Relaxed structures from a DFT study of Ru on Pb's site in PbS (Fm-3m)

They can include metastable forms and reference structures, such as a clean host or a free molecule. Learned potentials proposed many of the starting structures, and made any amorphous part.

A periodic cell (Pb63RuS64, charge +2, atomic moments summing to 1.7 μB), relaxed in r2SCAN+rVV10:
128
Lattice="-11.8838 0 11.8838 0 11.8838 11.8838 -11.8838 11.8838 0" pbc="T T T"
S -11.885 11.884 2.48
Pb -2.936 0 2.938
Pb -8.947 11.883 2.934
Pb -11.88 14.81 2.947
Pb -5.934 2.967 2.98
S -2.958 2.968 2.96
Pb -8.906 5.949 2.978
S -5.939 5.943 2.965
Pb -2.973 5.938 2.978
S -8.922 8.915 2.961
Pb -5.944 8.917 2.982
Pb -11.88 8.958 2.95
Pb -5.939 0.001 5.94
Pb -8.902 2.969 5.948
S -5.94 2.966 5.942
Pb -2.978 2.969 5.937
Pb -11.881 5.943 5.942
S -8.916 5.943 5.943
Pb -5.94 5.942 5.944
S -2.961 5.943 5.943
S -11.881 8.929 5.913
Pb -8.901 8.916 5.939
S -5.939 8.916 5.943
Pb -2.978 8.917 5.947
S -14.835 11.885 5.933
S -8.933 11.884 5.937
S -11.882 14.839 5.912
Pb -11.883 11.884 6.026
S -8.922 2.968 8.925
Pb -5.945 2.971 8.903
S -11.882 5.916 8.932
Pb -8.903 5.938 8.908
S -5.94 5.943 8.92
Pb -2.976 5.947 8.908
S -14.846 8.914 8.92
Pb -11.881 8.876 8.874
S -8.916 8.913 8.919
Pb -5.936 8.915 8.905
S -2.957 8.916 8.925
Pb -20.83 11.883 8.948
S -17.833 11.885 8.931
Pb -14.894 11.887 8.87
S -11.882 11.884 8.875
Pb -8.869 11.884 8.871
S -5.936 11.884 8.936
S -14.848 14.856 8.918
Pb -11.884 14.896 8.873
S -8.916 14.856 8.918
S -11.882 17.853 8.931
S -11.884 2.43 11.884
Pb -17.823 5.942 11.883
S -14.834 5.915 11.884
S -8.928 5.914 11.885
Pb -5.94 5.943 11.883
Pb -11.88 6.031 11.886
S -17.853 8.93 11.884
Pb -14.892 8.874 11.886
S -11.883 8.869 11.884
Pb -8.87 8.872 11.886
S -5.91 8.929 11.884
Pb -20.816 8.959 11.886
Pb -2.944 8.961 11.884
Ru -23.763 11.884 11.884
S -21.282 11.883 11.883
Pb -17.741 11.884 11.886
S -14.891 11.883 11.883
Pb -11.883 11.886 11.884
S -8.873 11.886 11.885
Pb -6.021 11.885 11.886
S -2.477 11.885 11.887
Pb -20.82 14.807 11.887
S -17.854 14.84 11.883
S -5.91 14.839 11.885
Pb -2.948 14.81 11.882
Pb -14.891 14.896 11.882
S -11.879 14.9 11.884
Pb -8.87 14.897 11.884
Pb -11.883 17.739 11.886
S -14.835 17.854 11.884
S -8.929 17.855 11.886
S -11.881 21.336 11.886
S -11.881 5.915 14.838
S -17.829 11.884 14.833
S -5.93 11.884 14.838
S -20.805 14.853 14.844
S -14.848 14.856 14.85
S -8.917 14.855 14.849
S -17.823 17.826 14.85
S -11.88 17.854 14.837
S -14.84 20.801 14.844
S -14.847 8.913 14.851
Pb -11.88 8.871 14.896
S -8.915 8.913 14.851
Pb -14.896 11.884 14.897
S -11.88 11.884 14.893
Pb -8.864 11.884 14.9
Pb -17.828 14.851 14.864
Pb -11.882 14.897 14.895
Pb -20.79 17.82 14.861
Pb -14.856 17.832 14.861
Pb -17.816 20.802 14.864
Pb -11.881 11.886 17.746
Pb -11.881 5.942 17.826
Pb -17.823 11.884 17.826
S -14.83 11.884 17.831
S -8.928 11.884 17.836
Pb -20.786 14.852 17.821
S -17.824 14.853 17.826
Pb -14.861 14.853 17.831
S -20.8 17.826 17.827
Pb -17.822 17.827 17.828
S -14.846 17.826 17.826
Pb -20.785 20.8 17.833
S -17.823 20.803 17.826
Pb -14.86 20.8 17.819
S -11.881 8.93 17.856
S -11.881 14.84 17.856
Pb -11.882 8.961 20.823
Pb -14.817 11.886 20.834
Pb -11.885 14.809 20.819
Pb -17.818 14.854 20.789
S -14.841 14.854 20.808
Pb -20.787 17.832 20.792
S -17.823 17.826 20.804
Pb -14.859 17.819 20.791
S -20.805 20.8 20.808
Pb -17.83 20.798 20.788
S -11.881 11.884 21.285

A periodic cell (Pb63RuS64, charge -2, atomic moments summing to 1.8 μB), relaxed in r2SCAN+rVV10:
128
Lattice="-11.8838 0 11.8838 0 11.8838 11.8838 -11.8838 11.8838 0" pbc="T T T"
Pb -2.923 2.928 0.015
Pb -5.951 5.957 0.006
Pb -2.925 0.01 2.935
Pb -0.005 2.929 2.934
Pb -5.947 2.978 2.98
S -2.974 2.983 2.985
S -5.949 5.954 2.979
S -8.936 8.94 2.961
Pb -11.886 8.991 2.982
Pb -8.987 11.888 2.98
S -11.897 11.897 3.064
S -8.91 5.933 5.938
Pb -14.844 8.93 5.95
Pb -8.916 8.921 5.939
S -5.928 8.916 5.938
Pb -11.891 11.896 5.922
Pb -8.924 14.848 5.948
S -11.89 14.88 5.949
Pb -8.927 2.95 5.975
S -5.947 2.977 5.958
Pb -5.941 5.95 5.952
Pb -11.877 5.951 5.955
S -2.969 5.954 5.96
S -11.876 8.924 5.955
Pb -17.838 11.886 5.965
S -14.875 11.898 5.955
S -8.92 11.881 5.957
Pb -5.945 11.883 5.955
Pb -14.853 14.861 5.958
Pb -11.879 17.841 5.961
S -8.935 2.957 8.944
Pb -14.842 5.944 8.935
Pb -8.916 5.931 8.925
S -5.929 5.934 8.921
S -11.876 5.954 8.93
Pb -17.789 8.913 8.918
S -14.822 8.918 8.922
Pb -11.87 8.932 8.937
S -8.891 8.896 8.9
Pb -5.929 8.923 8.926
S -2.951 8.941 8.946
S -17.788 11.867 8.94
Pb -14.867 11.894 8.926
Pb -8.927 11.874 8.936
S -5.949 11.882 8.93
Pb -17.85 14.834 8.938
S -8.912 14.83 8.922
Pb -5.938 14.848 8.935
S -14.87 14.879 8.924
Pb -11.888 14.87 8.926
S -11.862 17.794 8.938
Pb -8.907 17.794 8.916
Pb -14.828 17.855 8.937
Pb -11.883 2.977 8.996
S -11.877 11.879 8.985
Pb -2.972 11.889 8.995
Pb -8.986 2.975 11.893
S -11.891 3.059 11.9
S -14.874 5.946 11.903
Pb -11.889 5.918 11.899
S -8.921 5.953 11.886
Pb -5.945 5.951 11.888
S -17.789 8.932 11.87
Pb -14.863 8.922 11.899
Pb -8.927 8.932 11.879
S -5.946 8.925 11.886
S -11.873 8.979 11.88
Pb -2.972 8.99 11.896
Pb -17.824 11.879 11.885
S -14.925 11.899 11.908
Pb -11.878 11.882 11.886
S -8.977 11.879 11.885
Pb -5.913 11.897 11.9
S -3.055 11.897 11.907
S -17.832 14.877 11.898
Pb -14.872 14.877 11.897
S -11.89 14.925 11.898
Pb -8.917 14.868 11.897
S -5.939 14.881 11.901
S -14.87 17.84 11.9
Pb -11.873 17.826 11.883
S -8.928 17.796 11.871
S -20.876 11.952 11.957
S -11.948 20.876 11.957
Pb -17.851 8.934 14.838
S -8.913 8.918 14.831
Pb -8.927 17.854 14.837
S -11.892 5.945 14.883
Pb -8.924 5.944 14.852
Pb -14.854 5.954 14.864
S -14.871 8.922 14.881
Pb -11.889 8.921 14.871
Pb -5.941 8.93 14.854
S -17.838 11.895 14.882
Pb -14.871 11.892 14.88
S -11.896 11.896 14.929
Pb -8.917 11.893 14.874
S -5.945 11.898 14.886
S -20.805 14.874 14.876
Pb -17.841 14.855 14.859
S -14.865 14.873 14.876
Pb -11.886 14.876 14.881
S -8.914 14.877 14.879
S -17.83 17.836 14.866
Pb -14.85 17.846 14.86
S -11.89 17.839 14.88
S -14.868 20.81 14.877
S -11.861 8.931 17.796
Pb -8.907 8.912 17.798
S -14.872 11.895 17.848
Pb -11.875 11.878 17.83
S -8.928 11.867 17.797
S -17.828 14.863 17.838
S -11.887 14.877 17.842
S -20.794 17.811 17.816
Pb -17.82 17.826 17.831
S -14.856 17.836 17.84
S -17.806 20.801 17.816
Pb -14.828 8.933 17.861
Pb -14.849 14.855 17.852
S -20.695 20.7 20.703
S -14.867 14.874 20.815
S -17.807 17.812 20.805
S -11.951 11.955 20.88
Pb -23.66 20.915 20.922
Pb -20.915 23.658 20.924
Ru -22.982 22.985 22.983
Pb -20.913 20.915 23.67

A periodic cell (Pb63RuS64, charge +1, atomic moments summing to 0.9 μB), relaxed in r2SCAN+rVV10:
128
Lattice="-11.8838 0 11.8838 0 11.8838 11.8838 -11.8838 11.8838 0" pbc="T T T"
S -11.851 11.889 2.518
Pb -5.889 2.986 3.018
S -2.915 2.975 3.006
Pb -8.862 5.961 3.022
S -5.898 5.951 3.008
S -8.873 8.935 3.01
Pb -5.902 8.92 3.017
Pb -11.838 8.97 2.967
Pb -14.764 11.893 2.967
Pb -8.864 2.987 5.993
S -5.899 2.973 5.983
Pb -11.836 5.956 5.989
S -8.875 5.951 5.985
Pb -5.899 5.952 5.986
S -2.921 5.952 5.985
Pb -14.812 8.923 5.979
S -11.839 8.938 5.974
Pb -8.865 8.918 5.981
S -5.899 8.929 5.984
Pb -17.777 11.894 5.989
S -14.803 11.896 5.972
S -8.886 11.893 5.971
Pb -14.812 14.865 5.982
S -11.842 14.852 5.971
Pb -11.842 11.895 6.07
Pb -11.84 8.892 8.926
Pb -14.845 11.896 8.921
S -11.842 11.895 8.914
Pb -8.835 11.894 8.925
Pb -11.841 14.903 8.925
Pb -11.841 2.94 9.008
S -8.877 2.974 8.967
Pb -14.813 5.946 8.956
S -11.84 5.944 8.974
Pb -8.867 5.949 8.954
S -5.898 5.952 8.961
Pb -17.79 8.921 8.956
S -14.815 8.924 8.952
S -8.873 8.925 8.957
Pb -5.89 8.922 8.956
S -2.922 8.931 8.96
Pb -20.799 11.895 9.007
S -17.794 11.895 8.964
S -5.894 11.897 8.97
Pb -17.786 14.867 8.955
S -14.813 14.864 8.954
S -8.873 14.866 8.957
Pb -14.812 17.845 8.957
S -11.839 17.846 8.975
S -11.847 2.489 11.921
Pb -14.761 2.941 11.925
S -14.794 5.945 11.927
S -8.887 5.942 11.926
Pb -17.776 5.956 11.929
Pb -11.841 6.035 11.927
S -17.792 8.937 11.927
Pb -14.842 8.891 11.927
S -11.841 8.881 11.926
Pb -8.834 8.892 11.927
S -5.893 8.938 11.928
Pb -20.797 8.972 11.93
Ru -23.724 11.895 11.927
S -21.25 11.889 11.916
Pb -17.697 11.895 11.926
S -14.854 11.895 11.924
Pb -11.829 11.904 11.935
S -8.835 11.896 11.925
Pb -5.972 11.895 11.93
S -2.457 11.897 11.926
Pb -20.804 14.815 11.925
S -17.795 14.852 11.924
Pb -14.842 14.904 11.926
S -11.842 14.906 11.925
Pb -8.836 14.903 11.929
S -5.892 14.851 11.925
Pb -17.78 17.836 11.929
S -14.793 17.845 11.927
Pb -11.838 17.77 11.93
S -8.886 17.847 11.926
Pb -14.759 20.855 11.935
S -11.839 21.277 11.927
Pb -20.804 11.89 14.843
Pb -23.725 14.816 14.845
Pb -14.812 5.949 14.898
S -11.841 5.942 14.881
S -14.81 8.925 14.893
Pb -11.839 8.891 14.932
S -8.867 8.924 14.9
S -17.795 11.892 14.881
Pb -14.844 11.895 14.932
S -11.841 11.896 14.932
Pb -8.83 11.896 14.934
S -5.89 11.894 14.885
S -20.759 14.858 14.893
Pb -17.795 14.867 14.899
S -14.81 14.866 14.894
Pb -11.838 14.904 14.931
S -8.864 14.869 14.902
Pb -20.749 17.821 14.903
S -17.782 17.836 14.893
Pb -14.813 17.844 14.899
S -11.841 17.848 14.881
Pb -17.773 20.803 14.901
S -14.803 20.815 14.887
Pb -11.838 11.896 17.794
Pb -14.812 8.923 17.876
S -11.839 8.938 17.876
Pb -17.781 11.894 17.868
S -14.797 11.896 17.874
S -8.882 11.893 17.878
Pb -20.75 14.869 17.855
S -17.782 14.859 17.868
Pb -14.815 14.867 17.875
S -11.842 14.851 17.877
Pb -23.72 17.837 17.869
S -20.758 17.837 17.869
Pb -17.783 17.834 17.869
S -14.805 17.838 17.869
Pb -20.749 20.802 17.878
S -17.782 20.814 17.869
Pb -17.774 14.869 20.836
S -14.808 14.856 20.841
Pb -20.749 17.845 20.837
S -17.781 17.838 20.846
S -20.765 20.815 20.847
Pb -14.761 11.903 20.89
Pb -23.716 20.857 20.894
S -11.841 11.897 21.312

A periodic cell (Pb63RuS64, charge +3, atomic moments summing to 2.5 μB), relaxed in r2SCAN+rVV10:
128
Lattice="-11.8838 0 11.8838 0 11.8838 11.8838 -11.8838 11.8838 0" pbc="T T T"
Pb -5.94 5.944 0.003
Pb -8.936 8.939 0.003
Ru -11.882 11.885 0.002
S -11.883 11.886 2.448
Pb -2.943 0.002 2.946
Pb -11.88 8.94 2.947
Pb -8.939 11.885 2.945
Pb -5.933 2.984 2.984
S -2.959 2.962 2.962
Pb -8.9 5.949 2.985
S -5.939 5.943 2.967
Pb -2.98 5.938 2.984
S -8.921 8.924 2.963
Pb -5.945 8.903 2.984
S -5.94 2.968 5.944
Pb -2.981 2.984 5.936
Pb -11.881 5.944 5.944
S -8.916 5.943 5.945
Pb -5.94 5.945 5.945
S -2.962 5.943 5.944
S -11.882 8.931 5.914
Pb -8.9 8.904 5.939
S -5.939 8.921 5.945
Pb -2.979 8.904 5.95
Pb -17.823 11.885 5.944
S -14.837 11.886 5.914
S -8.929 11.885 5.913
Pb -5.939 11.886 5.944
S -11.883 14.839 5.914
Pb -11.881 17.827 5.944
Pb -8.9 2.984 5.951
Pb -11.883 11.885 6.032
Pb -11.883 2.946 8.941
S -8.922 2.962 8.925
Pb -5.948 2.984 8.904
S -11.882 5.912 8.932
Pb -8.9 5.938 8.905
S -5.94 5.943 8.921
Pb -2.98 5.951 8.904
S -14.846 8.921 8.922
Pb -11.883 8.876 8.878
S -8.916 8.92 8.921
Pb -5.934 8.903 8.906
S -2.958 8.925 8.926
Pb -20.821 11.885 8.941
S -17.853 11.886 8.93
Pb -14.894 11.885 8.873
S -11.881 11.886 8.876
Pb -8.873 11.886 8.878
S -5.909 11.885 8.933
Pb -2.941 11.886 8.943
S -14.846 14.85 8.921
Pb -11.883 14.897 8.874
S -8.916 14.851 8.92
S -11.882 17.858 8.933
Pb -11.882 20.824 8.942
S -11.883 2.447 11.886
Pb -14.827 2.947 11.885
S -14.835 5.912 11.886
S -8.928 5.913 11.887
Pb -11.881 6.03 11.885
S -17.854 8.931 11.886
Pb -14.892 8.874 11.886
S -11.883 8.873 11.887
Pb -8.872 8.876 11.887
S -5.91 8.93 11.887
S -21.319 11.884 11.885
Pb -17.735 11.886 11.885
S -14.892 11.884 11.886
Pb -11.882 11.886 11.886
S -8.871 11.887 11.885
Pb -6.028 11.885 11.887
S -2.445 11.886 11.886
Pb -20.822 14.829 11.887
S -17.853 14.84 11.885
S -5.91 14.839 11.886
Pb -14.891 14.895 11.884
S -11.881 14.897 11.885
Pb -8.871 14.897 11.886
Pb -11.882 17.741 11.887
Pb -17.823 17.827 11.886
S -14.836 17.857 11.885
S -8.928 17.858 11.886
Pb -14.825 20.825 11.886
S -11.881 21.322 11.885
Pb -11.882 2.946 14.83
S -11.881 5.912 14.839
S -17.855 11.885 14.839
S -5.911 11.885 14.841
S -20.805 14.845 14.846
S -8.918 14.85 14.85
S -11.881 17.858 14.84
S -14.842 20.809 14.847
S -14.847 8.919 14.852
Pb -11.881 8.874 14.898
S -8.917 8.92 14.851
Pb -14.89 11.884 14.894
S -11.882 11.884 14.896
Pb -8.869 11.885 14.898
Pb -17.83 14.867 14.867
S -14.847 14.85 14.851
Pb -11.881 14.895 14.895
Pb -20.783 17.82 14.868
S -17.823 17.827 14.852
Pb -14.863 17.832 14.868
Pb -17.815 20.786 14.868
Pb -11.881 11.886 17.739
Pb -20.784 14.867 17.822
S -17.824 14.85 17.828
Pb -14.863 14.867 17.833
S -20.8 17.827 17.829
Pb -17.823 17.826 17.828
S -14.847 17.828 17.828
Pb -20.783 20.786 17.836
S -17.823 20.803 17.828
Pb -14.863 20.787 17.82
S -11.88 8.931 17.857
S -14.834 11.885 17.858
S -8.926 11.885 17.857
S -11.881 14.84 17.857
S -14.842 14.846 20.809
Pb -17.818 14.867 20.788
Pb -20.783 17.833 20.788
S -17.824 17.828 20.805
Pb -14.863 17.821 20.788
S -20.804 20.809 20.809
Pb -17.831 20.787 20.788
S -11.881 11.884 21.323

A periodic cell (Pb26RuS27, charge +3, net moment 3 μB), relaxed in HSE06:
54
Lattice="8.9129 0 -8.9129 0 8.9129 -8.9129 8.9129 8.9129 0" pbc="T T T"
S 8.913 8.912 -15.394
Pb 8.919 5.974 -14.874
S 11.895 11.873 -14.852
Pb 14.838 11.901 -14.855
Pb 11.896 14.83 -14.851
S 14.891 14.873 -14.911
S 8.889 5.963 -11.864
S 5.952 8.906 -11.883
Pb 8.941 8.922 -11.882
S 11.861 8.912 -11.866
S 8.897 11.857 -11.854
Pb 11.892 11.901 -11.907
S 14.856 11.855 -11.891
Pb 14.857 14.838 -11.889
S 11.834 14.874 -11.856
S 8.916 2.391 -8.917
Pb 2.958 5.974 -8.912
S 5.971 5.962 -8.943
Pb 8.932 6.005 -8.902
S 11.848 5.965 -8.904
S 2.439 8.913 -8.92
Pb 5.953 8.923 -8.892
S 8.916 8.914 -8.917
Pb 11.881 8.907 -8.94
S 15.389 8.912 -8.918
Pb 8.904 11.825 -8.927
S 5.978 11.858 -8.935
S 11.856 11.861 -8.895
Pb 14.877 11.855 -8.918
S 8.912 15.433 -8.922
Pb 8.912 2.934 -5.978
S 5.992 2.952 -5.983
S 8.93 5.966 -5.987
Pb 2.952 8.916 -5.969
S 5.966 8.913 -5.973
Pb 8.893 8.909 -5.95
S 11.875 8.919 -5.957
S 8.938 11.86 -5.976
Pb 5.947 0 -5.947
Pb 2.978 2.991 -5.94
Pb 5.941 5.926 -5.924
S 2.971 5.97 -5.949
Pb 2.974 0.003 -2.972
Pb 5.937 2.998 -2.98
Pb 2.996 5.926 -2.977
S 5.931 5.952 -2.988
Pb 5.967 8.911 -2.951
Pb 8.918 11.855 -2.956
S 2.936 2.953 -2.929
Pb 8.921 5.982 -2.94
S 8.916 8.913 -2.445
Pb 2.945 2.936 -0.008
Pb 5.978 5.978 0.001
Ru 8.914 8.912 -0.006

A periodic cell (Pb26RuS27, charge +2, net moment 2 μB), relaxed in HSE06:
54
Lattice="8.9129 0 -8.9129 0 8.9129 -8.9129 8.9129 8.9129 0" pbc="T T T"
S 8.908 8.91 -15.389
Pb 5.953 8.913 -14.862
S 11.898 11.868 -14.853
S 14.888 14.876 -14.907
Pb 14.846 11.904 -14.847
Pb 11.894 14.837 -14.85
S 8.887 5.973 -11.861
S 5.945 8.906 -11.887
Pb 8.931 8.917 -11.888
S 11.858 8.913 -11.863
Pb 11.896 11.905 -11.901
S 14.856 11.854 -11.888
Pb 14.859 14.837 -11.885
S 11.839 14.877 -11.856
Pb 8.92 2.943 -11.844
S 8.897 11.845 -11.843
Pb 8.931 14.892 -11.833
S 8.916 2.422 -8.915
Pb 5.988 2.944 -8.91
S 5.97 5.967 -8.944
Pb 8.924 5.982 -8.907
S 11.842 5.972 -8.903
S 2.442 8.91 -8.924
Pb 5.947 8.916 -8.9
S 8.916 8.916 -8.917
Pb 11.885 8.916 -8.93
S 15.389 8.912 -8.914
S 5.984 11.849 -8.935
Pb 8.913 11.858 -8.92
S 11.856 11.854 -8.894
Pb 5.999 14.892 -8.901
Pb 11.849 14.886 -8.923
S 8.912 15.396 -8.924
S 5.987 2.948 -5.985
Pb 8.905 2.939 -5.999
S 2.972 5.97 -5.953
S 8.931 5.977 -5.997
Pb 2.945 8.914 -5.972
S 5.97 8.913 -5.977
S 11.883 8.918 -5.951
S 8.94 11.847 -5.979
Pb 8.912 14.885 -5.984
Pb 2.974 2.99 -5.945
Pb 5.941 5.924 -5.931
Pb 8.904 8.916 -5.939
Pb 5.938 2.99 -2.982
Pb 2.987 5.924 -2.981
S 5.931 5.958 -2.988
Pb 11.88 8.912 -2.97
S 2.936 2.947 -2.933
Pb 5.975 8.917 -2.948
S 8.92 8.912 -2.456
Pb 2.921 2.938 -0.017
Ru 8.914 8.911 -0.008

A periodic cell (Pb26RuS27), relaxed in HSE06:
54
Lattice="8.9129 0 -8.9129 0 8.9129 -8.9129 8.9129 8.9129 0" pbc="T T T"
Pb 11.871 11.843 -17.769
S 8.899 8.896 -15.38
Pb 8.979 6.024 -14.854
Pb 6.072 8.922 -14.862
Pb 8.979 11.844 -14.879
S 11.837 11.869 -14.907
S 14.822 14.857 -14.943
Pb 11.943 14.874 -14.805
S 8.851 5.953 -11.917
S 5.88 8.895 -11.947
S 11.776 8.898 -11.904
S 8.855 11.814 -11.914
S 14.794 11.846 -11.949
S 11.802 14.856 -11.92
Pb 6.009 5.968 -11.826
Pb 11.925 5.953 -11.827
Pb 2.977 8.923 -11.764
Pb 8.963 8.938 -11.825
Pb 6.004 11.877 -11.831
Pb 11.931 11.9 -11.831
Pb 8.96 14.91 -11.759
Pb 8.958 2.946 -11.738
S 8.876 2.441 -8.956
S 5.917 5.952 -8.98
S 11.789 5.964 -8.958
S 15.198 8.887 -8.986
S 5.917 11.809 -8.975
S 11.79 11.827 -8.951
S 8.866 15.286 -8.968
Pb 6.095 2.945 -8.877
Pb 2.98 6.023 -8.856
S 2.455 8.897 -8.932
Pb 6.012 8.937 -8.874
S 8.915 8.94 -8.922
Pb 12.017 8.937 -8.875
Pb 6.075 14.909 -8.875
Pb 8.983 6.068 -8.849
Pb 8.988 11.947 -8.845
S 5.926 8.898 -6.053
S 5.916 2.927 -6.029
S 2.916 5.946 -6.002
S 8.873 5.962 -6.042
Pb 2.971 8.925 -5.953
S 11.808 8.911 -6.023
S 8.88 11.827 -6.038
Pb 3.028 2.978 -5.895
Pb 6.008 5.952 -5.91
Pb 6.004 11.9 -5.904
Pb 8.96 8.937 -5.811
S 2.889 2.929 -3.001
S 5.877 5.936 -3.039
Pb 6.024 8.921 -2.897
S 8.842 8.89 -2.64
Ru 8.895 8.895 -0.025

A periodic cell (Pb26RuS27, charge -2, net moment 2 μB), relaxed in HSE06:
54
Lattice="8.9129 0 -8.9129 0 8.9129 -8.9129 8.9129 8.9129 0" pbc="T T T"
Pb 11.842 8.897 -14.854
Pb 8.923 11.871 -14.862
S 11.855 11.881 -14.899
S 14.836 14.868 -14.854
Pb 8.933 6.006 -14.837
S 8.893 8.945 -14.711
S 11.989 14.734 -12.004
Pb 6.013 5.942 -11.872
S 8.945 5.899 -11.906
S 5.995 8.913 -11.879
Pb 8.893 8.931 -11.902
S 11.939 8.87 -11.945
Pb 11.893 11.826 -11.867
S 8.932 11.854 -11.867
S 14.873 11.882 -11.883
Pb 8.944 2.988 -11.798
Pb 14.855 8.9 -11.838
Pb 5.968 11.88 -11.844
Pb 9.028 14.971 -11.771
Pb 11.763 17.692 -11.762
Ru 9.699 17.011 -9.705
S 11.895 5.892 -8.964
S 11.835 11.85 -8.962
Pb 11.782 14.972 -9.008
Pb 5.982 2.963 -8.895
Pb 11.83 2.982 -8.919
S 8.868 3.124 -8.89
S 5.973 5.945 -8.909
Pb 8.897 5.928 -8.892
Pb 14.847 6.008 -8.918
S 2.912 8.94 -8.878
Pb 5.959 8.921 -8.926
Pb 11.904 8.93 -8.894
S 14.704 8.943 -8.899
S 5.894 11.912 -8.91
Pb 8.924 11.876 -8.893
S 8.845 14.911 -8.854
S 8.787 9.023 -8.794
Pb 5.966 0.012 -5.959
S 2.946 5.934 -5.982
S 8.89 5.947 -5.981
Pb 11.89 5.94 -6
Pb 8.929 8.924 -5.96
S 11.872 8.909 -6
S 5.913 2.995 -5.941
Pb 5.965 5.968 -5.945
S 5.902 8.938 -5.912
Pb 5.965 11.878 -5.934
S 8.882 11.914 -5.926
Pb 11.874 11.876 -5.936
S 2.978 2.936 -3.005
Pb 2.996 5.929 -2.982
S 5.963 5.937 -2.964
S 8.873 8.947 -2.915

A periodic cell (Pb26RuS27, charge +1, net moment 1 μB), relaxed in HSE06:
54
Lattice="8.9129 0 -8.9129 0 8.9129 -8.9129 8.9129 8.9129 0" pbc="T T T"
Pb 11.861 11.866 -17.791
S 8.893 8.9 -15.383
Pb 5.99 8.924 -14.855
Pb 8.955 11.867 -14.887
S 11.846 11.856 -14.896
S 14.833 14.862 -14.928
Pb 14.894 11.909 -14.822
Pb 11.934 14.857 -14.814
S 8.865 5.957 -11.908
S 5.909 8.9 -11.921
Pb 8.96 8.939 -11.862
S 11.821 8.902 -11.883
S 8.871 11.809 -11.898
S 14.814 11.837 -11.928
Pb 11.926 11.911 -11.854
S 11.815 14.863 -11.909
Pb 8.953 2.949 -11.765
Pb 5.996 5.948 -11.838
Pb 2.98 8.924 -11.845
Pb 5.988 11.898 -11.846
Pb 8.957 14.907 -11.78
S 5.924 5.954 -8.966
S 5.93 11.804 -8.959
S 8.878 15.288 -8.954
S 8.884 2.444 -8.944
Pb 6.067 2.949 -8.881
Pb 2.97 5.992 -8.877
Pb 8.964 6.017 -8.868
S 11.797 5.976 -8.943
S 2.442 8.901 -8.934
Pb 5.98 8.937 -8.877
S 8.928 8.925 -8.905
Pb 11.901 8.938 -8.909
S 15.347 8.886 -8.938
S 11.79 11.831 -8.936
Pb 8.96 11.998 -8.874
Pb 6.053 14.904 -8.877
S 5.928 2.928 -6.009
S 2.926 5.96 -5.99
S 8.885 5.974 -6.036
Pb 2.957 8.925 -5.968
S 5.943 8.9 -6.01
S 11.848 8.912 -5.979
S 8.893 11.828 -6.039
Pb 3.02 3 -5.901
Pb 5.991 5.946 -5.909
Pb 0.045 5.992 -5.949
Pb 8.93 8.938 -5.938
S 2.908 2.929 -2.987
S 5.895 5.95 -3.021
Pb 3.014 5.945 -2.931
Pb 6.011 8.923 -2.913
S 8.893 8.889 -2.478
Ru 8.897 8.894 -0.021

A periodic cell (Pb26RuS27, charge -4), relaxed in HSE06:
54
Lattice="8.9129 0 -8.9129 0 8.9129 -8.9129 8.9129 8.9129 0" pbc="T T T"
Pb 11.82 8.887 -14.887
S 11.863 11.878 -14.947
Pb 8.934 6.017 -14.839
Pb 8.914 11.887 -14.831
S 14.86 14.842 -14.833
S 8.892 8.956 -14.662
S 11.978 8.854 -11.974
S 12.057 14.689 -12.047
S 8.967 5.825 -11.903
Pb 6.032 5.92 -11.886
S 6.063 8.932 -11.891
Pb 8.908 8.925 -11.863
Pb 11.88 11.814 -11.879
S 14.948 11.891 -11.866
Pb 14.877 8.894 -11.814
S 8.994 11.788 -11.824
Pb 5.986 11.879 -11.85
Pb 11.743 17.679 -11.754
Pb 9.075 15.041 -11.683
Ru 9.803 17.135 -9.846
Pb 11.67 15.038 -9.101
S 11.91 5.821 -8.958
S 11.827 11.789 -8.998
S 5.99 5.943 -8.883
Pb 8.874 5.941 -8.883
Pb 14.84 6.016 -8.931
Pb 5.883 8.934 -8.925
Pb 11.86 8.918 -8.912
S 14.651 8.939 -8.888
S 5.884 11.907 -8.895
Pb 8.892 11.925 -8.881
Pb 14.832 11.887 -8.902
S 8.797 3.146 -8.799
S 2.889 8.901 -8.822
S 8.854 15.118 -8.85
S 8.716 9.107 -8.735
S 11.895 8.916 -6.065
S 2.97 5.925 -5.957
Pb 11.873 5.919 -6.035
Pb 5.953 5.984 -5.957
S 8.914 5.959 -5.992
Pb 11.862 11.876 -5.978
Pb 5.947 0.015 -5.942
S 5.92 2.999 -5.92
S 5.914 8.93 -5.912
Pb 8.925 8.941 -5.902
Pb 5.946 11.873 -5.942
S 8.891 11.926 -5.887
S 3.076 2.946 -3.076
Pb 2.998 5.917 -3
S 5.964 5.943 -2.935
S 8.819 8.912 -2.933
Pb 0.083 2.874 -2.827
Pb 2.827 2.857 -0.076

A periodic cell (Pb26RuS27, charge -4), relaxed in HSE06:
54
Lattice="8.9129 0 -8.9129 0 8.9129 -8.9129 8.9129 8.9129 0" pbc="T T T"
Pb 11.82 8.897 -14.89
S 11.863 11.888 -14.936
Pb 8.925 6.012 -14.832
Pb 8.912 11.883 -14.833
S 14.85 14.84 -14.82
S 8.891 8.946 -14.675
S 11.99 8.853 -11.987
S 12.031 14.711 -12.021
S 8.974 5.84 -11.9
Pb 6.021 5.922 -11.889
S 6.064 8.929 -11.893
Pb 8.907 8.931 -11.875
Pb 11.881 11.817 -11.881
Pb 5.982 11.878 -11.851
S 14.927 11.907 -11.86
Pb 8.966 2.921 -11.768
Pb 14.881 8.902 -11.815
S 8.988 11.792 -11.824
Pb 11.783 17.662 -11.785
Pb 9.049 15.022 -11.69
Ru 9.787 17.15 -9.848
Pb 11.683 15.014 -9.072
Pb 11.768 2.909 -8.961
S 11.906 5.836 -8.96
S 11.824 11.793 -8.992
S 5.977 5.941 -8.878
Pb 8.87 5.926 -8.881
Pb 14.829 6.01 -8.93
Pb 5.885 8.932 -8.924
Pb 11.873 8.926 -8.905
S 14.666 8.927 -8.885
S 5.879 11.911 -8.893
Pb 8.889 11.91 -8.883
Pb 14.839 11.882 -8.898
S 8.821 3.13 -8.821
S 2.899 8.909 -8.84
S 8.856 15.078 -8.838
S 8.717 9.087 -8.738
S 11.895 8.905 -6.058
Pb 5.959 0.014 -5.951
S 2.97 5.929 -5.972
Pb 11.867 5.919 -6.029
Pb 5.952 5.983 -5.962
S 8.909 5.957 -5.98
Pb 11.864 11.878 -5.968
S 5.918 2.998 -5.92
S 5.907 8.924 -5.904
Pb 8.925 8.938 -5.907
Pb 5.951 11.873 -5.941
S 8.893 11.929 -5.888
S 3.056 2.925 -3.053
Pb 3.009 5.902 -3.013
S 8.831 8.929 -2.95
S 5.987 5.949 -2.934
